Simulation summary

Crystal & Symmetry & System & expt. & Method & Remark & Result \\
\hline
GaIrSc & Pnma & - & - & rMS-RPBEl & - & calculated bandgap 0.00 eV \\
ZrGe$_2$O$_6$ & C2/c & scandium incorporated on the zirconium sublattice (Sc$_{\mathrm{Zr}}$), 1 in every 4 substituted & - & DFT (PBEsol) & - & substitution energy E$_{sub}$ 2.66 eV \\
PtCo$_2$Hf$_5$ & Fmmm & copper incorporated on the cobalt sublattice (Cu$_{\mathrm{Co}}$), 1 in every 8 substituted & - & r²SCAN+rVV10 & doubtful: it includes the strain energy of another functional's geometry & substitution energy E$_{sub}$ 0.37 eV \\
Sn$_2$SrTe$_3$ & Pmc2$_1$ & (110) slab, 8.0 Å thick & - & hybrid DFT (HSE06) & - & mean nearest-neighbour (NN) spacing 3.007 Å; separation of the film's two opposite outermost atomic planes 8.213 Å; min. internuclear distance 2.925 Å \\
RuLa$_2$Ca & C2/m & (100) slab, 18.8 Å thick & - & rev-vdW-DF2 & doubtful: it includes the strain energy of another functional's geometry & surface formation energy 0.53 J/m² \\
Ir$_5$CrMo$_2$ & Amm2 & neutral molybdenum-on-iridium antisite defect (Mo$_{\mathrm{Ir}}$) (site 2 of 3), supercell of 32 atoms & - & r²SCAN+rVV10 & - & near-Fermi-level density of states (DOS, window half-width ≈ 0.4 eV) 0.691 states/eV per atom \\
AlAgZr & P6$_3$/mmc & - & - & EAM (force field) & doubtful: it relaxed to a cell whose proportions differ from the given one's by over 8% & elastic stiffness coefficient c$_{44}$ 16.32 GPa; Voigt-Reuss-Hill Poisson ratio ν$_{VRH}$ 0.376; v$_L$ (polycrystal) 4.662 km s⁻¹; transverse sound velocity v$_t$ of the polycrystalline aggregate 2.082 km s⁻¹; θ$_D$^el 259.8 K \\
GaIn$_5$Sb$_6$ & C2 & (100) slab, 13.7 Å thick & - & DFT (PBEsol) & - & calculated bandgap 0.45 eV \\
MgIrGe & P4/nmm & (100) surface, 8.2 Å film & - & BLYP & - & near-Fermi-level density of states (DOS, window half-width ≈ 0.2 eV) 0.431 states/eV per atom \\
ZrRuPdGa & I-4m2 & neutral Ru-on-Zr antisite, 32-atom cell & - & hybrid DFT (HSE06) & - & near-Fermi-level density of states (DOS, window half-width ≈ 0.4 eV) 0.309 states/eV per atom \\
YK$_2$SbS$_4$ & P2/m & neutral yttrium-on-potassium antisite defect (Y$_{\mathrm{K}}$) (site 1 of 2), supercell of 32 atoms & - & DFT (r2SCAN) & doubtful: the moment doesn't fit the electron count, so bands are partly filled on this k-mesh & net spin magnetic moment per cell 0.667 Bohr magnetons; maximum local spin moment 0.241 Bohr magnetons \\
V & Pm$\bar{3}$n & (001) slab, 6.5 Å thick & - & DFT (LDA) & - & near-Fermi-level density of states (DOS, window half-width ≈ 0.2 eV) 1.682 states/eV per atom \\
wurtzite CdO & P63mc & - & CdO (Fm-3m): optical gap 2.5 eV (direct) & hybrid DFT (HSE06) & - & calculated bandgap 1.10 eV \\
C & Fd$\bar{3}$m & - & volume 5.67 Å³/atom (diffraction) & DFT (LDA) & - & mean atomic volume 5.5 Å^3/atom \\
beta-V2O5 & P21/m & Sc substituting for V (4-fold site), 1 in 8 & - & HSE06+D3(BJ) & - & calculated energy separation between the highest filled and lowest empty states 1.447 eV; net spin magnetic moment per cell 2 Bohr magnetons; maximum local spin moment 0.644 Bohr magnetons \\
Bi$_2$Sb$_2$S$_3$ & R$\bar{3}$m & tin incorporated on the antimony sublattice (Sn$_{\mathrm{Sb}}$), 1 in every 8 substituted & - & r²SCAN+rVV10 & - & substitution energy E$_{sub}$ 0.59 eV \\
Sr2Ag2PBi & P3m1 & (11-20) surface, 9.3 Å film & - & N12 & - & conduction band minimum below the vacuum level 2.83 eV \\
rutile GeO$_2$ & - & tantalum incorporated on the germanium sublattice (Ta$_{\mathrm{Ge}}$), 1 in every 16 substituted & - & DFT (r2SCAN) & - & unit cell dimension a 4.438 Å; lattice parameter c 2.905 Å; ⟨d⟩ from the doped site to its 6 NNs 1.983 Å; volumetric strain based on volume per atom 2.499 % \\
Pt$_2$NiIrSc$_2$ & C2/m & - & - & PET-OMat-S (machine-learned potential) & - & mean atomic volume 16.4 Å^3/atom \\
AlNaSe$_2$ & C2/m & neutral vacant sodium site (Va$_{\mathrm{Na}}$), supercell of 48 atoms & - & MS1 & - & calculated largest eigenvalue gap in the neighborhood of the Fermi level 3.431 eV; calculated energy separation between the highest filled and lowest empty states 0.000 eV \\
Ni$_6$MnTa & P4/mmm & - & - & DFT (PBEsol) & - & near-Fermi-level density of states (DOS, window half-width ≈ 0.4 eV) 0.569 states/eV per atom; spin polarization P close to the Fermi level 24.69 %; maximum local spin moment 3.417 Bohr magnetons \\
RuWV$_4$ & Cmmm & (100) slab, 10.5 Å thick & - & optB88-vdW & - & near-Fermi-level density of states (DOS, window half-width ≈ 0.2 eV) 0.896 states/eV per atom \\
RhLaBa$_2$O$_6$ & Fm$\bar{3}$m & (110) slab, 12.0 Å thick & - & DFT (r2SCAN) & - & near-Fermi-level density of states (DOS, window half-width ≈ 0.2 eV) 0.290 states/eV per atom; spin polarization P close to the Fermi level -99.93 %; maximum local spin moment 1.080 Bohr magnetons \\
rhombohedral LaAlO3 & R-3c & Re substituting for Al, 1 in 8 & - & DFT (PBEsol) & - & net spin magnetic moment per cell 2 Bohr magnetons; maximum local spin moment 1.030 Bohr magnetons \\
MgCd6ZnSe8 & I-4m2 & As substituting for Se (next to 3 Cd and 1 Mg), 1 in 16 & - & PBEsol+SOC & - & maximum absolute site-resolved orbital moment m$_{orb}$ 0.020 Bohr magnetons \\
GeS2 & P42/nmc & Sc substituting for Ge, 1 in 8 & - & HSE06+D3(BJ) & doubtful: it includes the strain energy of another functional's geometry & substitution energy E$_{sub}$ -1.90 eV \\
HfZrTiSe6 & Cm & - & - & rev-vdW-DF2 & - & mean atomic volume 23.9 Å^3/atom \\
ScYO$_3$ & R$\bar{3}$ & neutral fluorine in an interstitial position (F$_{\mathrm{i}}$), supercell of 40 atoms & ScYO3 (amorphous): band gap 6.0 eV (film) & hybrid DFT (HSE06) & - & calculated largest eigenvalue gap in the neighborhood of the Fermi level 3.279 eV; calculated energy separation between the highest filled and lowest empty states 2.764 eV; net spin magnetic moment per cell 1 Bohr magnetons; maximum local spin moment 0.766 Bohr magnetons \\
PdLaSb$_2$ & - & (100)-oriented film, around 9 angstroms thick, outermost antimony swapped out for tin & - & DFT (PBEsol) & - & mean nearest-neighbour (NN) spacing 2.821 Å; thickness between the outermost atoms 7.375 Å; substituent–host nearest-neighbor distance in the film 2.621 Å \\
Cr$_2$La$_3$N$_6$ & I4/mmm & (101) slab, 3.7 Å thick & - & DFT (PBEsol) & - & mean nearest-neighbour (NN) spacing 1.996 Å; separation of the film's two opposite outermost atomic planes 3.001 Å; min. internuclear distance 1.793 Å \\
MnRaSbF & P4/nmm & (100) slab, 6.7 Å thick & - & HSE03 & not the ground state & net magnetization 1.08 μB per atom \\
GaIn$_3$Se$_3$S & Pmc2$_1$ & nanosheet, layer number N = 1 & - & r²SCAN+D4 & - & energy of cleavage 0.21 J/m² \\